[r²SCAN] WIr2 in Immm, #71: calculated band gap = 0.00 eV
[HSE] AgBiCdSe3 in P3m1, #156: calculated band gap = 0.75 eV
[HSE] layered perovskite KLaTiO4: calculated band gap = 4.12 eV; vs measured: band gap = 4.09 eV (powder)
[HSE] CaBiO2Br in I4mm, #107: calculated band gap = 3.28 eV